ordered ZnS0.5Se0.5 (space group No. 156), under biaxial strain of -0.8% in the (0001) plane; r2SCAN; harmonic mean of the directional hole effective masses 0.399 m_e; strain energy Es 1.424 meV per atom; average of the two in-plane principal stresses (tension taken as positive) -1.232 GPa
CoV2O6 (space group No. 12); LDA; magnetic moment per atom 0.3 μ_B/atom [lab value: saturation moment per atom 0.5 μB (powder, in a saturating field, 2 K, SQUID-VSM)]
TaWMoN3 (space group No. 146), under biaxial strain of +3% in the (0001) plane; PBEsol (remark: doubtful: the average over energy may be far from the value at the Fermi level itself, and can even change the other way); average DOS within approximately ±0.2 eV of the Fermi level 0.505 states/eV per atom
ordered In0.75Ga0.25Te (space group No. 121); r2SCAN (remark: without LO-TO splitting); highest optical phonon frequency at Γ 205 1/cm
MgMnTe2 (space group No. 31); LDA (remark: not the ground state); magnetic moment per atom 1.2 μ_B/atom
Ge5Si (space group No. 156), under biaxial strain of -1% in the (0001) plane; PBEsol; frequency of the lowest Γ-point optical mode (negative values denote imaginary frequencies) 54.66 1/cm
MgCd2Zn3O6 (space group No. 8), under biaxial strain of +1.2% in the (100) plane; r2SCAN; electron effective mass m* 0.18 m_e
ZnSnPAs (space group No. 25); revPBE+D3(BJ); frequency of the lowest Γ-point optical mode (negative values denote imaginary frequencies) 56.53 1/cm
ordered Ba0.5Sr0.5Zr0.5Hf0.5O3 (space group No. 216); SevenNet-l3i5 (machine-learned potential); formation enthalpy -3.3 eV per atom
SnSSe, sheet; RPBE (remark: doubtful); EA 5.0 eV
LiInO2 (space group No. 166); PBEsol (remark: doubtful); harmonic mean of the directional hole effective masses 1.207 m_e
L12 Pd3Fe, under biaxial strain of -1.2% in the (001) plane; PBE; calculated density 10.70 g/cc; nearest-neighbor distance averaged over all atoms 2.716 Å; smallest first-neighbour distance of iron 2.716 Å; longest Fe–X distance (X = first-shell neighbor) 2.754 Å; out-of-plane strain normal to (001) 1.505 %
Au4GaPb (space group No. 146); PBEsol; lattice constant a 5.460 Å; c lattice constant 13.58 Å; calculated density 15.13 g/cc; nearest-neighbor distance averaged over all atoms 2.777 Å; smallest first-neighbour distance of gallium 2.729 Å; longest Ga–X distance (X = first-shell neighbor) 2.729 Å
KLaSn2O6 (space group No. 123), [001] axis strained by +2%, remaining dimensions unchanged; PBE+D3 (remark: doubtful); harmonic mean of the directional hole effective masses 2.267 m_e
TiTaNbCo9 (space group No. 99); PBE; lattice constant a 3.615 Å; c lattice constant 10.82 Å; calculated density 10.01 g/cc; nearest-neighbor distance averaged over all atoms 2.541 Å; smallest first-neighbour distance of cobalt 2.525 Å; longest Co–X distance (X = first-shell neighbor) 2.577 Å
wurtzite AlAs; r2SCAN+D4; harmonic mean of the directional hole effective masses 0.334 m_e